First-principles data

Ag4CuAuNb2Te8 (I-4m2) (at 3 GPa) was studied in revPBE0, where its calculated smallest direct gap equals 2.489 eV.
Within r2SCAN, orthorhombic ordered W0.75Mo0.25O3 (Pmm2) (+1% (010) biaxial strain) is found to have a calculated smallest direct gap of 0.659 eV.
Experiment gives unstrained HgI2 (P42/nmc) a band gap of 2.14 eV (300 K). monoclinic HgI2 (C2/m) (in the CdI2 lattice) was studied in HISS, where its calculated smallest direct gap equals 2.223 eV.
Within HSE06, rhombohedral In6WO12 (R-3) is found to have a calculated smallest direct gap of 3.775 eV.
monoclinic C8H8N2O2 (C2/c) (at p = 4.5 GPa) was studied in evGW0@PBEsol, where its calculated smallest direct gap equals 4.371 eV.
Within HSE06, monoclinic La2NSF (C2/m) is found to have a calculated smallest direct gap of 3.324 eV.
monoclinic Sn4Cd2S3Te3 (P2/m) (in the Sn4Ge2S3Te3 lattice) was studied in B3PW91 (remark: doubtful), where its calculated smallest direct gap equals 0.652 eV.
Within LC-ωPBE, CuZnHgBSe4 (I-4) (+1% uniaxial strain along [100], other dimensions held) is found to have a calculated smallest direct gap of 5.749 eV.
AuAsS (Pca21) (+1.5% biaxial strain in the (001) plane) was studied in HSE06+D3, where its calculated smallest direct gap equals 1.343 eV, its elastic strain energy equals 3.122 meV/atom and its avg. in-plane stress (+ = tension) equals 1.556 GPa.
Mg2RuH6 (Fm-3m) (at 3 GPa) was studied in WC, where its calculated smallest direct gap equals 3.042 eV.
tetragonal K4Cd4As2BiSb (I4mm) (in the K4Mg4As2BiSb lattice) was studied in r2SCANh, where its calculated smallest direct gap equals 0.852 eV.
When unstrained CsBr (CsCl type, Pm-3m) is measured, the band gap is 7.3 eV (mostly low-temperature values). cubic CsBr (Pm-3m) (in the TlBr lattice) was studied in GW (G0W0 from HSE06), where its calculated smallest direct gap equals 7.200 eV.
A 2D slab of CdBr2 was studied in PBEsol, where its calculated smallest direct gap equals 3.323 eV.
Within HSE06, cubic MgZrIrAl (F-43m) is found to have a calculated smallest direct gap of 2.030 eV and a hole effective mass (harmonic mean over directions) of 0.559 m_0.
Measurements on unstrained CuInS2 (chalcopyrite, I-42d) find a band gap of 1.53 eV (single crystal, 300 K, spectroscopic ellipsometry). Within PBE0, CuAu-ordered CuInS2 (+1.6% (001) biaxial strain) is found to have a calculated smallest direct gap of 1.246 eV and a median ħω of optical transitions of 5.990 eV.
octafluoronaphthalene (C10F8) was studied in rVV10, where its calculated smallest direct gap equals 2.910 eV.
Within HSE06, rhombohedral PbSrPBr (R3m) (+1.5% strain along [1-100], no Poisson relaxation) is found to have a calculated smallest direct gap of 1.959 eV.
As measured, Al2SiO5 (Pnnm) has a band gap of 9.2 eV (andalusite, 300 K, normal-incidence specular reflectance). Al2SiO5 (Pnnm) was studied in r2SCAN, where its calculated smallest direct gap equals 5.657 eV.
SrLa2Te2F4 (I4/mmm) (+2% uniaxial strain along [001], other dimensions held) was studied in HSE06, where its calculated smallest direct gap equals 1.421 eV.
In6AlAs7 (R3m) was studied in HSE06, where its calculated smallest direct gap equals 0.612 eV.
CdI2-type SiS2 was studied in LDA, where its calculated smallest direct gap equals 1.850 eV.
Within DD-RSH-CAM, monoclinic HgSb2SeSCl2 (Cm) is found to have a calculated smallest direct gap of 2.161 eV.
Within HSE06, Cs3RbK2Bi2 (P3m1) is found to have a calculated smallest direct gap of 0.495 eV.
Within M05-2X, Cs2AgBiCl6 double perovskite is found to have a calculated smallest direct gap of 6.561 eV.